According to DFT-PBEsol, TaNb₂Ge₆ in C222 has a theoretical density of 9.347 g/cc, an average nearest-neighbor distance of 2.656 Å, a length of lattice vector a of 4.939 Å, a unit-cell parameter b of 8.555 Å, a lattice constant c of 6.748 Å and a mean nearest-neighbour (NN) distance of tantalum for a coordination number of 10 of 2.781 Å.

According to DFT-PBE, ScTaGa₂Si₂ in C2 has a length of lattice vector a of 5.073 Å, a unit-cell parameter b of 8.677 Å, a lattice constant c of 5.153 Å, a theoretical density of 7.004 g/cc, an average nearest-neighbor distance of 2.685 Å and a conventional-cell β of 118.2 degrees.

Measurements on the (110) surface of ZnSe (F-43m) find an ionisation energy of 6.82 eV ((110) face, photothreshold). According to DFT-PBE, a (110)-oriented surface of zinc selenide (ZnSe) (12.0 Å thin film) has an ionization potential of 5.86 eV.

When SnSSe (alloy, P-3m1) is measured, the band gap is 1.59 eV (nanostructure, diffuse reflectance). At the LDA (VWN) level, SnSSe in P-3m1 shows a computed energy band gap of 0.57 eV.

According to DFT (LDA), HfTa₂C₃ in P3̄m1 has a D(E) averaged from about 0.4 eV below to about 0.4 eV above EF of 0.288 states/eV per atom.

At the PET-OMat-S (machine-learned potential) level, a (001)-oriented surface of TiMo₂ in Fmmm (19.7 Å thin film) shows a γ_surf of 2.69 J/m2.

According to r2SCAN+D3(BJ), a (100)-oriented surface of orthorhombic perovskite lanthanum scandate (5.8 Å thin film) has a γ_surf of 1.43 J/m2.

At the DFT (r2SCAN) level, a (112̄0)-oriented surface of wurtzite magnesium telluride in P6₃mc (20.5 Å thin film) (remark: doubtful: it includes the strain energy of another functional's geometry) shows a γ_surf of 0.36 J/m2.

According to PW91, VMoWNbO8 in Pmmm (remark: doubtful) has a D(E) averaged from about 0.4 eV below to about 0.4 eV above EF of 0.570 states/eV per atom.

At the DFT-PBE level, FeAg in P4/mmm shows a cell volume per atom of 15.1 A^3/atom.

At the DFT-PBEsol level, Sn replacing Al (site 3 of 3) in TiTaAl₆ in Cmmm (1 out of 24) shows a D(E) averaged from about 0.4 eV below to about 0.4 eV above EF of 0.294 states/eV per atom.

According to MACE-MPA-0 (machine-learned potential), a (001)-oriented surface of rutile-type calcium bromide (11.0 Å thin film) has a γ_surf of 0.33 J/m2.

At the DFT (LDA) level, an atomically thin sheet of boron nitride (BN) in P6̄m2 (3 layers thick) shows an ionization potential of 6.04 eV.

At the PET-OMAD-S (machine-learned potential) level, a (112̄0)-oriented surface of ordered In₀.₄Al₀.₆As in R3m (6.2 Å thin film) shows a γ_surf of 0.67 J/m2.

At the DFT-PBEsol level, Mn₃VAl₂B₄ in Cm shows a formation enthalpy of -0.57 eV/atom.

At the HSE06@PBE level, a (110)-oriented surface of Ge₂N₂O in Cmc2₁ (9.8 Å thin film) shows a computed energy band gap of 3.34 eV.

At the DFT-PBEsol level, P replacing O (next to 2 Ti) in orthorhombic BTO (1 out of 18) shows a total magnetic moment per cell of 1 μB and a maximum local spin moment of 0.321 μB.

According to HSE06@PBE, a (112̄0)-oriented surface of BAlAsBi in R3m (3.9 Å thin film) has a computed smallest direct gap of 1.902 eV.

According to WC, a (111)-oriented surface of ferrite (iron) (10.6 Å thin film) has a D(E) averaged from about 0.2 eV below to about 0.2 eV above EF of 1.184 states/eV per atom, an electron spin polarization in an energy window around EF of 13.85 % and a maximum local spin moment of 2.772 μB.

At the WC level, a (101)-oriented surface of Sr-122 (SrFe₂As₂) in I4/mmm (3.8 Å thin film) (remark: doubtful) shows an EA of 4.15 eV.

In experiments on SrSi2 (I41/amd), a = 4.429, c = 13.842 Å (diffraction). According to DFT-PBE, beta-strontium disilicide has a length of lattice vector a of 4.465 Å and a lattice constant c of 13.83 Å.

As measured, CrP (Pnma) has a volume of 12.47 Å³/atom (diffraction). At the PET-OMat-S (machine-learned potential) level, MnP-type chromium phosphide shows a cell volume per atom of 12.2 A^3/atom.

At the DFT-PBE level, a (001)-oriented surface of ordered Hf₀.₅Ti₀.₅O₂ in P2/c (10.3 Å thin film) shows an ionization potential of 6.09 eV.

According to GLLB-SC, a slab model of the (110) surface of zinc telluride (ZnTe) (~9 Å thick) has a computed smallest direct gap of 2.833 eV.